Compound, Space group, System, Functional, Remark, Calculated Eg [eV], measured
Ga2AlN3, I-4m2, -2.25% biaxial strain in the (110) plane, DFT-PBEsol, -, 2.5, "Ga2AlN3 (alloy, P63mc): band gap 4.09 eV (film, photoluminescence peak)"
GeSiCSn, Cc, at 10 GPa, hybrid DFT (HSE06), -, 0.4, -
ScAgSe2, P-421m, -, hybrid DFT (HSE06), -, 1.4, -
Hf-Ti-In compound HfTi2In3, P-3m1, -, r2SCAN+D3(BJ), -, 0.0, -
TaVSi2Sb2, P4mm, -, DFT-PBEsol, -, 0.0, -
SrGe2Br3Cl3, Cm, -, hybrid DFT (HSE06), "doubtful: the cells may differ in a second way, such as a distortion that only some of them made, so their differences needn't come from the stated change", 3.4, -
Mn-Fe-Co compound MnFe2Co3, P4/mmm, "(110) in-plane biaxial strain of +2.4%, no out-of-plane cell relaxation", BLYP, -, 0.0, -
Rb2ZnBr4, I4/mmm, -, GW (G0W0 from HSE06), -, 5.0, -
sodium yttrium ruthenium hydride (NaYRuH6), F-43m, "(111) in-plane biaxial strain of -2.4%, no out-of-plane cell relaxation", hybrid DFT (HSE06), -, 4.0, -
Ge2S3, R-3, -, hybrid DFT (HSE06), -, 0.8, -
Ca4PCl5, C2/m, -, hybrid DFT (HSE06), -, 2.8, -
La2Zn2GeIn, Amm2, -, hybrid DFT (HSE06), -, 0.0, -
strontium palladium iridium germanide (SrPdIrGe2), I-4m2, -, hybrid DFT (HSE06), -, 0.0, -
tungsten boride (W2B), I4/mcm, under biaxial strain of +0.75% in the (110) plane, DFT (r2SCAN), -, 0.0, "unstrained W2B (I4/mcm): band gap 0 eV (a metal, no gap)"
lanthanum platinum germanide (LaPtGe3), I4mm, "+3% [001] uniaxial strain, lateral dimensions fixed", hybrid DFT (HSE06), -, 0.0, -
Ca-Pd-Ni-Zn compound Ca2PdNiZn, Imm2, 20 GPa, r2SCAN-L, -, 0.0, -
GaAl5P5As, Cm, -2% biaxial strain in the (001) plane, HISS, -, 2.2, -
B2AsSb, R3m, -, evGW0@r2SCAN, -, 1.3, -
La-Ca-Au-Ag compound LaCaAuAg, F-43m, -, HISS, -, 0.0, -
Mg2Sn2P3As, C2, +2.25% biaxial strain in the (001) plane, DFT (r2SCAN), -, 1.3, -
Ba2NI, P6_3/mmc, 0.5 GPa, hybrid DFT (HSE06), -, 2.1, -
W2CSi, Pmn2_1, -, hybrid DFT (HSE06), -, 0.0, -
Nb-Ir-Pt compound Nb2IrPt5, I4/mmm, "-3% [100] uniaxial strain, lateral dimensions fixed", hybrid DFT (HSE06), -, 0.0, -
YAuO2, R-3m, -, HSEsol, -, 3.6, -